DFT results

Q: What does DFT (r2SCAN) give for LuO₃Rh (Pnma, #62)?
A: The shear modulus of elasticity is 77 GPa and the Young's modulus is 206 GPa.

Task: estimate the DFT (r2SCAN) result for Au₄Ca₂Pd₃ (Fmmm, #69).
Answer: theoretical bandgap 0.0 eV

Task: estimate the DFT (r2SCAN) result for HfO₄Zn₂ (C2/m, #12).
Answer: V/N 13 Å³/atom

Task: estimate the DFT (r2SCAN) result for Nb2Ru3Ge2 (R3m).
Answer: V/N 16 Å³/atom

Task: estimate the DFT (r2SCAN) result for cubic vacancy-ordered double perovskite rubidium hexaiodostannate.
Answer: shear modulus of elasticity 5 GPa and Young's modulus 14 GPa

Task: estimate the DFT (r2SCAN) result for zircon-type neodymium vanadate.
Answer: bulk elastic modulus 127 GPa

Q: What does RPBE give for the (112) facet of GaMnNi₂ (I4/mmm, #139) (remark: relaxed again to a c axis 6% longer than its try's)?
A: The ΔE_O (RPBE) is 0.119 eV.

Task: estimate the r²SCAN+rVV10 result for magnesium pyrovanadate (Mg₂V₂O₇) (C2/c, #15).
Answer: V/N 13 Å³/atom
As measured, Mg2V2O7 (P-1) has a volume of 12.13 Å³/atom (diffraction).

Q: What does PBE0 give for F₄₈Ge₇Pb₈Rh (P1̄, #2) (remark: the magnetic order is undecided)?
A: The net magnetic moment μ is 0.0 μB/atom.

Q: What does RPBE give for the (310) facet of Ge₂Pd₅ (C2/c, #15)?
A: The surface energy per unit area is 0.9 J/m2.

Q: What does DFT (r2SCAN) give for the (101̄1) facet of Fe₆Sn₆Tm (P6/mmm, #191)?
A: The surface energy per unit area is 1.1 J/m2.

Q: What does DFT (r2SCAN) give for the (110) facet of Hg₃Zr₅ (I4/mcm, #140)?
A: The surface energy per unit area is 1.5 J/m2.